DFT results

At the r²SCAN level, a (11-20) film of Ti6GaN (about 12 Å thick (on the ordered crystal's own axes), with Hf for the outermost Ti) shows a density of states N(E) averaged over approximately E$_F$ ± 0.2 eV of 1.035 states/eV per atom.

According to r2SCAN+SOC, the (001) surface of TiNb4C4 in I4/m (6.7 Å film) (remark: doubtful) has a density of states N(E) averaged over approximately E$_F$ ± 0.2 eV of 0.349 states/eV per atom.

According to GGA-PBEsol, the (100) surface plane of tetragonal yttrium iron germanide (YFe$_2$Ge$_2$) in I4/mmm (5.9 Å thick) has a density of states N(E) averaged over approximately E$_F$ ± 0.2 eV of 0.786 states/eV per atom, a spin polarisation of the electronic states near the Fermi level of -17.70 % and a max. atomic spin moment m$_s$ of 1.888 μB.

At the r²SCAN level, orthorhombic zirconium iron nitride (Zr$_3$FeN) in Cmcm shows a density of states N(E) averaged over approximately E$_F$ ± 0.2 eV of 0.597 states/eV per atom.

According to r2SCAN+rVV10, the (101) surface of TaV2Mn3 in P4/mmm (8.3 Å film) has a density of states N(E) averaged over approximately E$_F$ ± 0.2 eV of 0.789 states/eV per atom.

According to r²SCAN, the (110) surface plane of tetragonal tungsten molybdenum silicide (WMoSi$_2$) in P4mm (11.2 Å thick) has a density of states N(E) averaged over approximately E$_F$ ± 0.2 eV of 0.480 states/eV per atom.

According to HSEsol, orthorhombic intermetallic Hf$_2$Zr$_3$Rh$_3$ (100) in Immm (8.5 Å thick) has a density of states N(E) averaged over approximately E$_F$ ± 0.2 eV of 0.487 states/eV per atom.

At the HSE level, monoclinic intermetallic TiTa$_2$Nb$_6$ (001) in C2/m (15.1 Å thick) shows a density of states N(E) averaged over approximately E$_F$ ± 0.2 eV of 1.046 states/eV per atom.

According to r2SCAN+D3(BJ)-ATM+SOC, the (10-10) surface of PtCu2 in P-3m1 (6.9 Å film) has a density of states N(E) averaged over approximately E$_F$ ± 0.2 eV of 0.550 states/eV per atom.

At the LDA+U level, a film with its surfaces parallel to the (11$\bar{2}$0) planes of vanadium gallium oxide (VGaO$_2$) (around 8 Å in thickness, indices relative to the ordered structure's axes, outermost Ga exchanged for In) (remark: doubtful: the cells may be in different spin or electronic states, so their differences needn't come from the stated change) shows a density of states N(E) averaged over approximately E$_F$ ± 0.2 eV of 0.243 states/eV per atom.

Experiment gives Ni (Fm-3m) an ordered moment of 0.6 μB (for Ni, reduced to saturation at 0 K). According to GGA-PBEsol, fcc Ni has a density of states N(E) averaged over approximately E$_F$ ± 0.2 eV of 1.680 states/eV per atom, an average Fermi velocity of 2.781 10⁵ m/s, a spin polarisation of the electronic states near the Fermi level of -79.87 % and a max. atomic spin moment m$_s$ of 0.596 μB.

At the r2SCAN-L level, tetragonal intermetallic Ta$_2$Ru in P4/mmm shows a density of states N(E) averaged over approximately E$_F$ ± 0.2 eV of 0.819 states/eV per atom.

According to PBEsol+SOC, the (100) surface plane of tetragonal lanthanum cobalt antimonide (LaCoSb$_2$) in P4/nmm (6.5 Å thick) (remark: doubtful) has a density of states N(E) averaged over approximately E$_F$ ± 0.2 eV of 1.095 states/eV per atom.

According to WC, hexagonal intermetallic Y$_3$Pt$_2$AgIn$_3$ in P$\bar{6}$2m has a density of states N(E) averaged over approximately E$_F$ ± 0.2 eV of 0.537 states/eV per atom.

According to rev-vdW-DF2, tetragonal hafnium silicide (Hf$_3$Si$_2$) in P4/mbm has a density of states N(E) averaged over approximately E$_F$ ± 0.2 eV of 0.664 states/eV per atom.

At the r2SCAN+rVV10 level, the (100) surface plane of orthorhombic nickel silicide (NiSi) in Pmmn (8.8 Å thick) shows a density of states N(E) averaged over approximately E$_F$ ± 0.2 eV of 0.375 states/eV per atom.

According to LDA, orthorhombic intermetallic CaAuZn$_3$ (110) in Cmcm (15.3 Å thick) has a density of states N(E) averaged over approximately E$_F$ ± 0.2 eV of 0.463 states/eV per atom.

According to r²SCAN, triclinic Au$_2$Bi$_2$Ge (100) in P$\bar{1}$ (7.9 Å thick) has a density of states N(E) averaged over approximately E$_F$ ± 0.2 eV of 0.343 states/eV per atom.

According to OFR2, hexagonal intermetallic Ru$_3$Ir in P$\bar{6}$m2 has a density of states N(E) averaged over approximately E$_F$ ± 0.2 eV of 0.767 states/eV per atom and an average Fermi velocity of 6.044 10⁵ m/s.

According to GGA-PBEsol, a film with its surfaces parallel to the (110) planes of intermetallic Pd$_2$Au$_8$Ag (around 8 Å in thickness, indices relative to the ordered structure's axes, outermost Au exchanged for Cu) has a density of states N(E) averaged over approximately E$_F$ ± 0.2 eV of 0.342 states/eV per atom.

According to SG4, tetragonal intermetallic Ti$_4$Nb$_4$Rh (100) in I4/mmm (9.6 Å thick) has a density of states N(E) averaged over approximately E$_F$ ± 0.2 eV of 1.192 states/eV per atom.

At the r²SCAN level, monoclinic intermetallic Fe$_2$Co$_3$Pt$_4$ (001) in C2/m (7.5 Å thick) shows a density of states N(E) averaged over approximately E$_F$ ± 0.2 eV of 0.617 states/eV per atom, a spin polarisation of the electronic states near the Fermi level of -58.71 % and a max. atomic spin moment m$_s$ of 3.340 μB.

According to MVS, a two-dimensional (2D) nanosheet of monoclinic Se$_2$Te$_6$TiZr$_3$ in P2/m (thickness of 2 layers) has a density of states N(E) averaged over approximately E$_F$ ± 0.2 eV of 0.200 states/eV per atom.

At the BEEF-vdW level, the (100) surface of LaZr2Ir2 in I4/mmm (4.5 Å film) shows a density of states N(E) averaged over approximately E$_F$ ± 0.2 eV of 1.082 states/eV per atom.

According to BEEF-vdW, monoclinic intermetallic NbMo$_5$ in C2/m has a density of states N(E) averaged over approximately E$_F$ ± 0.2 eV of 0.549 states/eV per atom.

According to r²SCAN, cubic intermetallic TiAuZn$_2$ in F$\bar{4}$3m has a density of states N(E) averaged over approximately E$_F$ ± 0.2 eV of 0.460 states/eV per atom and an average Fermi velocity of 4.313 10⁵ m/s.

At the r2SCAN+SOC level, orthorhombic AgPSe (100) in Pnma (6.1 Å thick) shows a density of states N(E) averaged over approximately E$_F$ ± 0.2 eV of 0.162 states/eV per atom.

At the GGA-PBEsol level, the (101) surface of WCo3Al2 in P4/mmm (7.9 Å film) shows a density of states N(E) averaged over approximately E$_F$ ± 0.2 eV of 0.813 states/eV per atom.

According to GGA-PBEsol, Ni2CuSn4 in R-3m has a density of states N(E) averaged over approximately E$_F$ ± 0.2 eV of 0.350 states/eV per atom.

According to optB86b-vdW, orthorhombic intermetallic TiCoAl (001) in Cmcm (4.0 Å thick) has a density of states N(E) averaged over approximately E$_F$ ± 0.2 eV of 1.265 states/eV per atom.

At the PBEsol+U+SOC level, orthorhombic GePrSi in Imma shows a density of states N(E) averaged over approximately E$_F$ ± 0.2 eV of 0.388 states/eV per atom, a max. atomic spin moment m$_s$ of 1.886 μB and a largest magnitude of the atomic orbital moment μ$_L$ of 0.846 μB.

According to HSE, the (100) surface of SrFe2NAs in Cmcm (5.8 Å film) has a density of states N(E) averaged over approximately E$_F$ ± 0.2 eV of 0.211 states/eV per atom, a spin polarisation of the electronic states near the Fermi level of 63.50 % and a max. atomic spin moment m$_s$ of 2.797 μB.